Relaxed structures from a DFT study of Ni on Zr's site in Pb2ZrTiO6 (R3m)

They can include metastable forms and reference structures, such as a clean host or a free molecule. Learned potentials proposed many of the starting structures, and made any amorphous part.

A periodic cell (NiO36Pb12Ti6Zr5, charge +2), relaxed in DD-RSH-CAM with forces of up to 0.13 eV/Å left:
60
Lattice="5.7339 -6.621 -4.7477 -2.867 8.2762 -4.7477 5.7339 6.621 4.7477" pbc="T T T"
O 4.379 2.402 -7.621
O 1.662 2.576 -7.636
Ti 2.782 1.63 -6.207
O 5.843 -1.685 -5.369
O 4.205 0.623 -5.412
O 1.472 5.648 -5.391
O 7.153 5.733 -5.345
O 4.342 5.792 -5.308
O 3.056 3.217 -5.244
Pb 2.929 -1.568 -4.797
Pb 5.477 3.3 -4.807
Zr 5.775 -0.114 -3.953
Zr 8.46 4.958 -3.868
Zr 2.871 4.962 -3.816
O 8.602 6.766 -2.957
O 4.394 -1.186 -2.922
O 7.294 -0.918 -2.864
O 1.858 -0.251 -2.856
O 5.034 1.561 -2.938
O 1.287 4.13 -2.945
O 7.088 3.916 -2.833
O 4.402 4.173 -2.783
O 2.88 6.715 -2.828
O 4.439 8.992 -2.832
O 1.746 9.175 -2.781
Pb -0.212 6.419 -2.517
Pb 5.508 6.835 -2.487
Pb 5.844 -3.146 -2.381
Pb 8.672 1.784 -2.418
Pb 2.893 11.409 -2.409
Pb 3.112 1.411 -2.06
Ti 0.054 3.285 -1.62
Ti 2.954 -1.759 -1.491
Ti 2.748 8.279 -1.457
Ti 8.655 -1.557 -1.446
Ti 5.771 3.433 -1.402
O 1.55 2.318 -0.922
O 7.132 2.395 -0.597
O 10.075 2.559 -0.607
O 4.29 7.334 -0.552
O 7.097 7.527 -0.624
O 4.36 12.513 -0.583
O 3.19 -0.072 -0.532
O 8.74 -0.01 -0.521
O 4.327 2.502 -0.54
O 3.037 9.935 -0.517
O 5.841 4.905 -0.387
O 1.438 7.546 -0.433
Pb 5.624 9.996 -0.098
Pb 0.056 0.005 -0.016
Pb 2.997 4.976 -0.027
Pb 5.742 0.096 0.067
Ni 3.066 1.583 0.872
Zr 8.684 1.724 0.867
Zr 5.735 6.712 0.88
O 8.398 3.485 1.846
O 5.503 8.479 1.786
O 2.858 3.334 1.869
O 4.299 5.696 1.901
O 4.374 10.892 1.885

A periodic cell (NiO36Pb12Ti6Zr5, charge +1, net moment 1 μB), relaxed in DD-RSH-CAM with forces of up to 0.15 eV/Å left:
60
Lattice="5.7339 -6.621 -4.7477 -2.867 8.2762 -4.7477 5.7339 6.621 4.7477" pbc="T T T"
O 4.286 2.45 -7.641
Ti 2.788 1.602 -6.176
O 5.699 -1.633 -5.352
O 1.453 5.799 -5.355
O 7.152 5.776 -5.366
O 4.28 0.837 -5.328
O 2.873 3.304 -5.334
O 4.321 5.83 -5.295
Pb 5.73 -6.55 -4.75
Pb 5.698 3.314 -4.808
Pb 2.838 8.224 -4.753
Pb 2.957 -1.685 -4.736
Zr 5.803 -0.003 -3.852
Zr 2.844 4.95 -3.882
Zr 8.549 5.013 -3.877
O 4.24 -0.87 -2.888
O 7.268 -0.942 -2.865
O 5.691 1.761 -2.867
O 1.291 4.123 -2.879
O 4.371 4.146 -2.876
O 7.056 4.129 -2.878
O 2.856 6.728 -2.89
O 8.638 6.775 -2.893
O 1.475 9.089 -2.891
O 4.152 9.095 -2.862
O 7.314 9.119 -2.875
Pb 5.568 -3.32 -2.394
Pb 8.731 1.849 -2.422
Pb 5.632 6.416 -2.432
Pb 3.009 1.642 -2.349
Pb -0.033 6.528 -2.324
Ti 2.862 -1.609 -1.493
Ti 8.564 -1.574 -1.459
Ti 0.073 3.269 -1.479
Ti 5.761 3.265 -1.475
Ti 2.922 8.259 -1.439
O 2.891 -0.032 -0.608
O 1.401 2.5 -0.567
O 4.325 2.507 -0.597
O 7.178 2.516 -0.563
O 10.041 2.496 -0.573
O 5.677 4.971 -0.584
O 1.416 7.46 -0.601
O 2.86 9.903 -0.56
O 4.304 12.38 -0.609
O 8.623 -0.002 -0.539
O 4.271 7.428 -0.54
O 7.175 7.438 -0.524
Pb 2.987 4.897 -0.021
Pb 5.67 9.953 0.039
Ni 2.873 1.648 0.687
Zr 8.584 1.624 0.899
Zr 5.754 6.598 0.899
O 4.303 10.697 1.846
O 2.836 3.343 1.871
O 8.681 3.383 1.861
O 4.237 5.667 1.86
O 7.229 5.66 1.884
O 5.675 8.363 1.886
Pb 5.817 3.393 2.377

A periodic cell (NiO36Pb12Ti6Zr5), relaxed in DD-RSH-CAM:
60
Lattice="5.7339 -6.621 -4.7477 -2.867 8.2762 -4.7477 5.7339 6.621 4.7477" pbc="T T T"
O 4.459 2.552 -7.912
Ti 2.717 1.582 -6.163
O 4.295 0.89 -5.388
O 4.351 5.753 -5.357
O 2.893 3.306 -5.335
O 7.1 5.728 -5.325
O 1.43 5.91 -5.268
O 5.738 -1.73 -5.241
Pb 5.706 3.349 -4.755
Pb 2.995 -1.661 -4.702
Zr 5.835 0.004 -3.893
Zr 2.798 4.981 -3.907
Zr 8.604 5.057 -3.924
O 1.289 9.175 -3.165
O 7.275 -0.948 -2.861
O 4.227 -0.746 -2.928
O 5.724 1.782 -2.873
O 1.312 4.068 -2.884
O 4.394 4.218 -2.891
O 2.866 6.773 -2.889
O 8.613 6.782 -2.877
O 7.083 4.15 -2.847
O 4.156 9.112 -2.822
O 7.327 9.113 -2.848
Pb -0.035 7.088 -2.55
Pb 6.099 -3.489 -2.512
Pb 2.923 1.483 -2.465
Pb 5.661 6.317 -2.461
Pb 2.457 11.305 -2.542
Pb 8.741 1.922 -2.407
Ti 2.85 -1.759 -1.5
Ti 5.76 3.237 -1.485
Ti 0.054 3.366 -1.468
Ti 8.594 -1.488 -1.407
Ti 2.996 8.194 -1.424
O 2.89 0.112 -0.603
O 1.46 2.456 -0.576
O 4.261 2.469 -0.595
O 10.04 2.49 -0.55
O 5.671 4.941 -0.565
O 1.411 7.51 -0.637
O 2.811 9.902 -0.589
O 8.606 -0.001 -0.462
O 7.149 2.509 -0.54
O 4.284 7.434 -0.492
O 7.17 7.427 -0.484
O 4.381 12.458 -0.465
Pb 5.549 0.005 -0.059
Pb 0.142 0.158 -0.04
Pb 2.895 4.742 -0.029
Pb 5.69 9.884 0.079
Ni 2.87 1.644 0.572
Zr 8.596 1.64 0.982
Zr 5.716 6.51 0.964
O 2.874 3.125 1.602
O 8.649 3.444 1.916
O 4.193 5.606 1.917
O 7.282 5.775 1.917
O 5.662 8.308 1.878
O 4.291 10.615 1.873

A periodic cell (NiO36Pb12Ti6Zr5), relaxed in DD-RSH-CAM with forces of up to 0.10 eV/Å left:
60
Lattice="5.7339 -6.621 -4.7477 -2.867 8.2762 -4.7477 5.7339 6.621 4.7477" pbc="T T T"
O 4.299 2.466 -7.645
Ti 2.812 1.589 -6.202
O 5.75 -1.624 -5.361
O 2.885 3.305 -5.364
O 1.472 5.826 -5.367
O 4.287 0.845 -5.332
O 7.171 5.82 -5.324
O 4.314 5.873 -5.288
Pb 5.723 3.264 -4.775
Pb 2.738 8.095 -4.821
Pb 2.929 -1.699 -4.741
Zr 5.779 0.015 -3.897
Zr 2.86 4.924 -3.908
Zr 8.591 4.978 -3.889
O 4.283 -0.866 -2.921
O 7.29 -0.836 -2.878
O 5.748 1.787 -2.898
O 1.313 4.144 -2.914
O 4.403 4.153 -2.894
O 7.067 4.172 -2.876
O 2.822 6.712 -2.916
O 8.635 6.782 -2.907
O 4.137 9.056 -2.869
O 7.288 9.116 -2.906
O 1.519 9.154 -2.871
Pb 5.476 -3.351 -2.484
Pb 5.677 6.396 -2.452
Pb 8.67 1.613 -2.384
Pb 0.025 6.47 -2.411
Pb 2.936 1.591 -2.316
Ti 8.524 -1.682 -1.528
Ti 2.786 -1.64 -1.491
Ti 0.03 3.265 -1.498
Ti 5.769 3.272 -1.486
Ti 2.943 8.264 -1.448
O 2.927 -0.013 -0.607
O 8.643 0.026 -0.587
O 1.438 2.548 -0.597
O 4.343 2.528 -0.593
O 7.194 2.506 -0.579
O 10.067 2.5 -0.591
O 5.731 4.967 -0.579
O 4.305 7.446 -0.56
O 7.185 7.437 -0.567
O 1.413 7.518 -0.649
O 2.873 9.906 -0.531
O 4.351 12.437 -0.545
Pb 11.388 0.013 -0.021
Pb 2.871 4.776 0.01
Pb 5.674 9.95 0.021
Ni 2.873 1.715 0.73
Zr 8.509 1.594 0.894
Zr 5.756 6.6 0.876
O 8.733 3.387 1.842
O 2.98 3.47 1.884
O 7.299 5.732 1.867
O 4.298 5.754 1.896
O 5.721 8.39 1.857
O 4.385 10.763 1.852
Pb 5.385 3.337 2.275

A periodic cell (NiO36Pb12Ti6Zr5, charge -1, net moment 1 μB), relaxed in DD-RSH-CAM:
60
Lattice="5.7339 -6.621 -4.7477 -2.867 8.2762 -4.7477 5.7339 6.621 4.7477" pbc="T T T"
O 4.211 2.291 -7.589
Ti 2.907 1.709 -6.229
O 7.083 5.683 -5.367
O 5.714 -1.729 -5.258
O 4.273 0.808 -5.298
O 2.84 3.29 -5.297
O 1.43 5.764 -5.334
O 4.296 5.779 -5.322
Pb 5.75 3.419 -4.752
Pb 2.976 -1.636 -4.744
Pb 0.064 3.243 -4.709
Zr 5.778 0.031 -3.875
Zr 2.871 5.001 -3.853
Zr 8.633 5.004 -3.897
O 7.266 -0.977 -2.897
O 4.296 -0.942 -2.882
O 5.737 1.736 -2.861
O 1.361 4.025 -2.864
O 4.373 4.09 -2.886
O 7.097 4.069 -2.918
O 2.836 6.731 -2.865
O 8.474 6.672 -2.858
O 1.454 9.033 -2.874
O 7.241 9.082 -2.877
O 4.171 9.13 -2.849
Pb 0.009 7.067 -2.524
Pb 5.642 -3.177 -2.388
Pb 8.728 1.86 -2.443
Pb 5.927 6.601 -2.404
Pb 2.825 11.342 -2.426
Pb 2.869 1.707 -2.295
Ti 2.814 -1.669 -1.501
Ti 5.745 3.285 -1.493
Ti 0.045 3.38 -1.47
Ti 2.902 8.218 -1.491
Ti 8.585 -1.584 -1.443
O 2.903 -0.07 -0.564
O 1.369 2.42 -0.577
O 4.35 2.485 -0.58
O 7.177 2.502 -0.584
O 10.029 2.467 -0.586
O 5.75 4.963 -0.607
O 1.438 7.44 -0.572
O 4.247 7.401 -0.553
O 7.136 7.459 -0.576
O 2.849 9.903 -0.591
O 4.295 12.39 -0.589
O 8.624 -0.039 -0.531
Pb 5.506 0.117 0.021
Pb 0.082 0.196 0.032
Pb 2.94 5.001 -0.006
Ni 2.813 1.622 0.781
Zr 8.583 1.647 0.868
Zr 5.77 6.561 0.898
O 4.22 5.664 1.847
O 5.684 8.315 1.836
O 2.81 3.335 1.857
O 8.619 3.403 1.851
O 7.313 5.754 1.882
O 4.324 10.624 1.87

A periodic cell (NiO36Pb12Ti6Zr5, charge -2, net moment 2 μB), relaxed in DD-RSH-CAM with forces of up to 0.17 eV/Å left:
60
Lattice="5.7339 -6.621 -4.7477 -2.867 8.2762 -4.7477 5.7339 6.621 4.7477" pbc="T T T"
O 4.158 2.389 -7.605
Ti 2.912 1.678 -6.238
O 5.723 -1.725 -5.255
O 4.27 0.835 -5.319
O 2.82 3.3 -5.31
O 4.31 5.746 -5.321
O 7.112 5.733 -5.321
O 1.436 5.819 -5.295
Pb 2.94 -1.625 -4.687
Pb 0.107 3.227 -4.732
Pb 5.791 3.375 -4.715
Zr 5.79 0.008 -3.88
Zr 2.872 4.988 -3.851
Zr 8.674 5.014 -3.932
O 7.231 -0.936 -2.859
O 4.234 -0.817 -2.901
O 5.729 1.748 -2.878
O 1.331 4.065 -2.879
O 4.389 4.107 -2.877
O 7.105 4.075 -2.916
O 2.793 6.731 -2.875
O 7.187 9.035 -2.889
O 1.456 9.052 -2.9
O 4.18 9.069 -2.858
O 8.48 6.68 -2.85
Pb 0.094 7.052 -2.516
Pb 2.416 11.323 -2.525
Pb 6.026 -3.361 -2.445
Pb 8.695 1.872 -2.432
Pb 5.958 6.647 -2.437
Pb 2.9 1.533 -2.322
Ti 2.873 -1.735 -1.474
Ti 8.603 -1.584 -1.465
Ti 5.74 3.317 -1.502
Ti 0.029 3.372 -1.491
Ti 2.942 8.243 -1.48
O 2.92 -0.03 -0.582
O 1.365 2.446 -0.577
O 10.037 2.435 -0.588
O 4.357 2.511 -0.566
O 7.183 2.502 -0.594
O 5.76 4.964 -0.59
O 1.408 7.471 -0.593
O 7.14 7.477 -0.58
O 2.802 9.907 -0.587
O 8.603 -0.048 -0.528
O 4.273 7.468 -0.544
O 4.373 12.434 -0.481
Pb 5.519 0.06 -0.003
Pb 0.057 0.205 0.01
Pb 2.872 4.772 0.054
Ni 2.806 1.637 0.776
Zr 8.554 1.677 0.899
Zr 5.738 6.558 0.897
O 5.711 8.329 1.837
O 2.848 3.361 1.851
O 8.625 3.432 1.868
O 4.213 5.684 1.88
O 7.284 5.791 1.878
O 4.303 10.603 1.884

A periodic cell (NiO36Pb12Ti6Zr5, charge -3, net moment 1 μB), relaxed in DD-RSH-CAM:
60
Lattice="5.7339 -6.621 -4.7477 -2.867 8.2762 -4.7477 5.7339 6.621 4.7477" pbc="T T T"
O 4.244 2.454 -7.625
Pb 3.26 4.734 -7.24
Ti 2.784 1.589 -6.204
O 4.305 0.856 -5.311
O 2.93 3.297 -5.309
O 4.324 5.759 -5.303
O 7.132 5.776 -5.287
O 5.687 -1.749 -5.196
O 1.366 5.827 -5.228
Pb 5.676 3.3 -4.691
Pb 2.757 8.332 -4.666
Zr 5.714 -0.027 -3.867
Zr 2.742 4.897 -3.895
Zr 8.571 5.005 -3.814
O 4.144 -0.859 -2.861
O 5.685 1.747 -2.868
O 4.378 4.113 -2.894
O 7.084 4.062 -2.858
O 2.989 6.635 -2.891
O 1.438 8.962 -2.915
O 4.213 9.057 -2.892
O 7.224 -0.848 -2.849
O 1.344 4.028 -2.795
O 8.647 6.745 -2.817
O 7.247 9.053 -2.792
Pb -0.05 7.094 -2.495
Pb 5.438 6.517 -2.427
Pb 2.824 1.639 -2.265
Pb 8.577 1.654 -2.344
Pb 2.872 11.54 -2.313
Ti 2.893 -1.703 -1.48
Ti 5.708 3.278 -1.47
Ti -0.023 3.374 -1.475
Ti 2.804 8.246 -1.513
Ti 8.591 -1.673 -1.448
O 2.768 -0.048 -0.593
O 8.574 -0.011 -0.564
O 1.33 2.436 -0.552
O 4.291 2.493 -0.579
O 7.125 2.467 -0.571
O 9.981 2.462 -0.567
O 5.692 4.932 -0.584
O 4.274 12.433 -0.561
O 1.359 7.441 -0.528
O 7.244 7.42 -0.467
O 4.436 7.468 -0.54
O 2.975 10.032 -0.504
Pb 0.276 0.134 -0.011
Pb 5.477 9.812 0.009
Pb 2.836 4.832 0.105
Pb 8.57 4.939 0.079
Ni 2.904 1.702 0.826
Zr 8.658 1.605 0.915
Zr 5.696 6.59 0.902
O 2.744 3.433 1.898
O 8.543 3.376 1.885
O 4.185 5.698 1.885
O 7.201 5.676 1.867
O 5.668 8.322 1.895
O 4.348 10.668 1.903

A periodic cell (NiO36Pb12Ti6Zr5, charge -4), relaxed in DD-RSH-CAM with forces of up to 0.11 eV/Å left:
60
Lattice="5.7339 -6.621 -4.7477 -2.867 8.2762 -4.7477 5.7339 6.621 4.7477" pbc="T T T"
O 3.909 2.706 -7.551
Ti 2.845 1.696 -6.203
O 4.272 0.851 -5.305
O 4.309 5.747 -5.288
O 7.146 5.713 -5.304
O 1.403 5.783 -5.307
O 5.736 -1.787 -5.188
O 2.804 3.29 -5.233
Pb 2.882 -1.585 -4.715
Pb 0.024 3.273 -4.708
Pb 5.736 3.336 -4.742
Zr 5.798 -0.019 -3.896
Zr 8.644 5.056 -3.874
Zr 2.838 5.036 -3.848
O 4.223 -0.858 -2.94
O 5.778 1.748 -2.921
O 1.345 4.042 -2.885
O 7.145 4.097 -2.881
O 4.386 4.153 -2.882
O 2.742 6.774 -2.872
O 8.708 6.754 -2.867
O 4.303 9.003 -2.852
O 7.226 -0.866 -2.807
O 7.117 8.977 -2.795
O 1.788 9.328 -2.806
Ni -0.018 9.418 -2.801
Pb 6.007 -3.332 -2.456
Pb -0.012 6.885 -2.507
Pb 5.751 6.881 -2.463
Pb 8.599 1.684 -2.398
Pb 2.685 11.494 -2.409
Pb 2.876 1.625 -2.281
Ti 5.789 3.396 -1.565
Ti 2.89 -1.766 -1.54
Ti 8.596 -1.636 -1.49
Ti -0.049 3.384 -1.523
Ti 2.882 8.281 -1.48
O 2.853 -0.105 -0.743
O 1.345 2.466 -0.697
O 4.397 2.529 -0.691
O 8.604 -0.015 -0.58
O 10.052 2.409 -0.597
O 7.174 2.47 -0.611
O 5.746 4.941 -0.582
O 7.152 7.418 -0.592
O 1.45 7.505 -0.553
O 4.338 7.453 -0.622
O 4.334 12.375 -0.571
O 2.927 9.917 -0.525
Pb 0.404 0.316 -0.067
Pb 5.363 0.302 -0.039
Pb 2.867 4.375 0.007
Zr 8.612 1.628 0.855
Zr 5.67 6.547 0.866
O 8.612 3.413 1.799
O 7.234 5.713 1.792
O 5.688 8.307 1.805
O 4.22 5.673 1.909
O 4.333 10.613 1.876
O 2.778 3.426 1.979

A periodic cell (NiO36Pb12Ti6Zr5, charge -4), relaxed in DD-RSH-CAM with forces of up to 0.14 eV/Å left:
60
Lattice="5.7339 -6.621 -4.7477 -2.867 8.2762 -4.7477 5.7339 6.621 4.7477" pbc="T T T"
O 3.836 2.705 -7.555
Ti 2.84 1.697 -6.206
O 4.279 0.865 -5.321
O 7.145 5.717 -5.307
O 1.4 5.794 -5.297
O 4.308 5.753 -5.289
O 5.738 -1.769 -5.204
O 2.791 3.293 -5.23
Pb 2.878 -1.584 -4.708
Pb 0.023 3.265 -4.715
Pb 5.729 3.336 -4.728
Zr 5.801 -0.017 -3.895
Zr 2.839 5.028 -3.851
Zr 8.64 5.047 -3.873
O 4.223 -0.851 -2.939
O 5.776 1.747 -2.927
O 1.334 4.06 -2.88
O 4.389 4.142 -2.889
O 7.136 4.085 -2.889
O 8.699 6.74 -2.86
O 2.746 6.761 -2.867
O 4.33 8.964 -2.863
O 7.227 -0.856 -2.808
O 7.09 8.946 -2.794
O 1.862 9.323 -2.812
Ni -0.017 9.515 -2.816
Pb 6 -3.341 -2.457
Pb -0.012 6.881 -2.502
Pb 5.749 6.893 -2.463
Pb 8.61 1.679 -2.406
Pb 2.698 11.479 -2.407
Pb 2.879 1.616 -2.268
Ti 5.791 3.388 -1.555
Ti 2.887 -1.766 -1.532
Ti 8.599 -1.639 -1.499
Ti -0.047 3.385 -1.525
Ti 2.885 8.281 -1.483
O 2.85 -0.103 -0.728
O 1.345 2.471 -0.692
O 4.394 2.528 -0.688
O 8.61 -0.016 -0.59
O 10.055 2.41 -0.595
O 7.172 2.461 -0.611
O 5.747 4.928 -0.57
O 7.15 7.415 -0.584
O 1.44 7.513 -0.573
O 4.339 7.452 -0.615
O 4.34 12.385 -0.557
O 2.94 9.919 -0.524
Pb 0.4 0.302 -0.068
Pb 5.39 0.28 -0.034
Pb 2.87 4.384 -0.007
Zr 8.614 1.624 0.857
Zr 5.67 6.55 0.862
O 8.61 3.407 1.808
O 7.235 5.72 1.798
O 5.683 8.313 1.809
O 4.217 5.681 1.907
O 4.335 10.625 1.884
O 2.771 3.426 1.972

A periodic cell (NiO36Pb12Ti6Zr5, charge -3, net moment 1 μB), relaxed in DD-RSH-CAM with forces of up to 0.16 eV/Å left:
60
Lattice="5.7339 -6.621 -4.7477 -2.867 8.2762 -4.7477 5.7339 6.621 4.7477" pbc="T T T"
O 3.915 2.654 -7.586
Ti 2.858 1.673 -6.202
O 5.723 -1.707 -5.264
O 4.289 0.861 -5.33
O 2.827 3.306 -5.265
O 7.137 5.732 -5.321
O 1.367 5.788 -5.269
O 4.296 5.787 -5.296
Pb 2.817 -1.572 -4.709
Pb 0.004 3.302 -4.723
Pb 5.734 3.312 -4.65
Zr 5.762 -0.054 -3.881
Zr 2.847 5.005 -3.871
Zr 8.628 5.041 -3.878
O 4.188 -0.847 -2.897
O 5.779 1.734 -2.937
O 7.138 4.047 -2.907
O 1.342 4.065 -2.886
O 4.41 4.124 -2.908
O 2.735 6.748 -2.89
O 8.695 6.747 -2.873
O 4.343 8.925 -2.929
Ni 0.028 9.57 -2.921
O 7.226 -0.886 -2.849
O 7.116 8.966 -2.805
O 1.87 9.315 -2.825
Pb 6.017 -3.386 -2.466
Pb 0.053 6.765 -2.486
Pb 5.753 6.917 -2.485
Pb 8.542 1.717 -2.421
Pb 2.875 1.61 -2.195
Ti 2.896 -1.731 -1.502
Ti 8.606 -1.64 -1.483
Ti -0.045 3.363 -1.528
Ti 5.75 3.389 -1.506
Ti 2.875 8.291 -1.461
O 1.308 2.486 -0.663
O 4.371 2.551 -0.664
O 2.75 -0.102 -0.641
O 8.597 -0.022 -0.608
O 7.153 2.442 -0.595
O 10.017 2.462 -0.595
O 5.765 4.93 -0.553
O 7.171 7.42 -0.575
O 1.437 7.507 -0.586
O 4.344 7.453 -0.631
O 4.298 12.384 -0.582
O 2.964 9.906 -0.521
Pb 0.346 0.21 -0.071
Pb 5.639 0.208 0.035
Pb 2.855 4.479 0.035
Zr 8.663 1.673 0.85
Zr 5.658 6.587 0.869
O 8.555 3.41 1.835
O 7.204 5.731 1.811
O 5.658 8.336 1.832
O 2.731 3.364 1.948
O 4.208 5.635 1.871
O 4.349 10.672 1.856
Pb 5.649 3.28 2.331

A periodic cell (NiO36Pb12Ti6Zr5, charge -1, net moment 3 μB), relaxed in DD-RSH-CAM with forces of up to 0.23 eV/Å left:
60
Lattice="5.7339 -6.621 -4.7477 -2.867 8.2762 -4.7477 5.7339 6.621 4.7477" pbc="T T T"
O 4.21 2.401 -7.662
Ti 2.897 1.678 -6.233
O 5.737 -1.736 -5.253
O 4.285 0.841 -5.336
O 2.836 3.305 -5.32
O 7.097 5.721 -5.344
O 1.43 5.847 -5.289
O 4.311 5.75 -5.337
Pb 2.947 -1.61 -4.691
Pb 0.113 3.228 -4.709
Pb 5.792 3.382 -4.73
Zr 5.799 0.017 -3.873
Zr 8.673 5.007 -3.934
Zr 2.879 4.996 -3.844
O 1.35 9.086 -2.987
O 7.249 -0.957 -2.868
O 4.239 -0.805 -2.891
O 5.746 1.751 -2.867
O 1.347 4.065 -2.868
O 4.392 4.12 -2.873
O 7.111 4.092 -2.906
O 8.49 6.692 -2.869
O 2.792 6.757 -2.875
O 4.146 9.093 -2.855
O 7.208 9.053 -2.877
Pb 0.077 7.001 -2.507
Pb 2.459 11.344 -2.518
Pb 5.96 -3.334 -2.445
Pb 8.68 1.895 -2.417
Pb 5.982 6.587 -2.437
Pb 2.882 1.544 -2.338
Ti 2.863 -1.726 -1.475
Ti 5.734 3.305 -1.495
Ti 0.033 3.357 -1.476
Ti 2.973 8.216 -1.46
Ti 8.589 -1.546 -1.444
O 2.882 0.029 -0.555
O 10.041 2.449 -0.573
O 4.339 2.501 -0.558
O 7.18 2.509 -0.578
O 5.758 4.963 -0.584
O 1.415 7.475 -0.603
O 7.164 7.467 -0.574
O 2.795 9.906 -0.601
O 8.601 -0.039 -0.509
O 1.4 2.424 -0.548
O 4.281 7.469 -0.519
O 4.364 12.445 -0.492
Pb 5.523 0.064 -0.017
Pb 0.064 0.175 -0.002
Pb 2.872 4.762 0.022
Ni 2.788 1.616 0.792
Zr 8.559 1.68 0.926
Zr 5.734 6.547 0.917
O 2.828 3.244 1.746
O 8.624 3.437 1.893
O 4.206 5.64 1.878
O 7.285 5.787 1.89
O 5.727 8.321 1.853
O 4.316 10.608 1.887

A periodic cell (NiO36Pb12Ti6Zr5, charge +5, atomic moments summing to 0.9 μB), relaxed in r2SCAN with forces of up to 0.15 eV/Å left:
60
Lattice="5.7339 -6.621 -4.7477 -2.867 8.2762 -4.7477 5.7339 6.621 4.7477" pbc="T T T"
Ti 2.773 1.592 -6.227
O 4.283 0.634 -5.38
O 3.126 3.294 -5.406
O 7.161 5.699 -5.373
Pb 5.724 3.448 -5.303
O 1.401 5.682 -5.28
O 4.4 5.862 -5.106
O -1.343 6.08 -5.082
Zr 5.632 0.064 -3.854
Zr 2.904 4.993 -3.934
O -1.198 8.787 -3.078
O 1.368 9.281 -3.055
O 4.226 -1.071 -2.951
O 1.627 3.522 -2.931
O 7.186 3.923 -2.894
O 4.185 8.903 -2.886
O 7.237 -0.846 -2.819
O -1.19 4.222 -2.784
O 2.542 6.679 -2.787
O 8.351 6.674 -2.785
O 7.271 9.164 -2.768
O 4.333 4.092 -2.708
Pb 5.637 -3.484 -2.569
O 5.213 1.64 -2.582
Pb 8.631 1.612 -2.587
Pb 5.828 6.636 -2.555
Pb 0.179 6.954 -2.463
Pb 3.055 2.084 -2.162
Ti 2.838 -1.81 -1.672
Ti 5.924 3.463 -1.66
Ti -0.124 3.22 -1.592
Ti 8.614 -1.597 -1.388
Ti 2.979 8.253 -1.415
O 3.065 0.419 -0.699
O 8.807 0.025 -0.592
O 0.547 4.992 -0.626
O 5.983 5.029 -0.625
O 3.043 9.972 -0.595
O 7.01 2.368 -0.533
O 9.968 2.731 -0.452
O 4.267 7.422 -0.48
O 1.336 7.719 -0.485
O 1.384 2.396 -0.383
O 7.153 7.604 -0.398
Pb 0.277 0.012 -0.214
O 3.888 2.937 -0.235
Pb 8.608 5.017 -0.218
Pb 5.818 9.879 -0.203
Pb 5.549 0.047 -0.144
Pb 2.485 4.596 0.295
Ni 2.79 1.671 0.741
Zr 8.542 1.602 0.844
Zr 2.98 11.652 0.775
Zr 5.723 6.528 0.895
O 4.089 5.409 1.638
O 2.484 3.069 1.976
Pb 5.543 3.112 2.036
O 8.394 3.298 2.034
O 7.22 5.781 1.994
O 5.432 8.229 2.086
